Computed values

We ran AM05 on alpha-Li₂O (+2.4% equibiaxial strain in (110), other strain components zero) and found that its lowest ω_opt(Γ) (< 0 if imaginary) is 371.9 1/cm, its ε∞ (isotropic average) is 2.897 and its long-wavelength index of refraction (isotropic average) is 1.702. In experiments on unstrained Li2O (Fm-3m), the electronic permittivity is 2.68 (infrared reflectivity) and the refractive index is 1.644 (at 589.3 nm, 293 K).
When Nb2MoZn [P4/mmm] (-2.25% uniaxial strain along [110], other dimensions held) is calculated with PET-OMat-S (machine-learned potential), the lowest ω_opt(Γ) (< 0 if imaginary) is 124.0 1/cm.
When Pb₅Se₃Te₂ [Immm, orthorhombic] (under an applied pressure of 4 GPa) is calculated with DFT (PBEsol) (remark: without LO-TO splitting), the maximum zone-center phonon frequency (no LO-TO splitting) is 150 1/cm.
We ran r2SCAN meta-GGA on Mg₃HgTe₄ [Amm2, orthorhombic] (uniaxial strain ∥ [001]: -1%) and found that its longest center-to-vertex distance in the Hg coordination polyhedron is 2.852 Å and its strain averaged over the two transverse directions is 0.398 %.
We ran r2SCAN meta-GGA on Ni₂Ta₂Y [I4/mmm, tetragonal] and found that its length of lattice vector a is 4.100 Å, its unit-cell parameter c is 10.67 Å, its crystal density is 10.52 g/cm³ and its average nearest-neighbor distance is 2.570 Å.
When InB4As2P3 [R3m] is calculated with DFT-LDA, the theoretical band gap is 0.00 eV.
When Fe₂Mn₃ [P4/mmm, tetragonal] is calculated with DFT-LDA, the density of states within about 0.2 eV of the Fermi energy is 1.337 states/eV per atom, the spin polarization near the Fermi level is 53.49 % and the largest on-site spin moment is 1.668 μB.
When CaBiO2I [I4mm] (on the lattice of PbBiO2I) is calculated with DSH, the theoretical band gap is 3.09 eV.
When Hg4SSe2Te [Amm2] is calculated with PET-OMAD-S (machine-learned potential), the formation energy from the elements is -0.16 eV per atom.
When Pb₃BaSe₄ [Cmmm, orthorhombic] is calculated with r2SCAN meta-GGA, the crystal density is 7.136 g/cm³, the average nearest-neighbor distance is 3.118 Å, the length of lattice vector a is 8.913 Å, the b-axis lattice constant is 12.59 Å, the unit-cell parameter c is 4.457 Å and the mean distance d_avg of the 6 nearest atoms from the Se site is 3.151 Å.
When CdYCsCl₆ [P312, trigonal] is calculated with DFT (PBEsol), the lowest ω_opt(Γ) (< 0 if imaginary) is 37.79 1/cm, the ε∞ (isotropic average) is 2.716, the long-wavelength index of refraction (isotropic average) is 1.648 and the birefringence Δn (ne − no) is -0.097.
We ran PET-OMat-S (machine-learned potential) on Mg₂Cd₃SeTe₄ [R3m, rhombohedral] and found that its formation energy from the elements is -0.65 eV per atom.